{"formula": "CaAl2O4 (monocalcium aluminate)", "sg": "P2_1/m", "xc": "an estimate of Ce³⁺'s light (r²SCAN+U ΔSCF and a learned potential's force constants, scaled to measurement)", "predicted energy of the 5d–4f luminescence of Ce³⁺ [eV]": 3.14}
{"formula": "CaAlO(BO3)", "sg": "Ccc2", "xc": "r2SCAN", "bulk modulus B [GPa]": 94}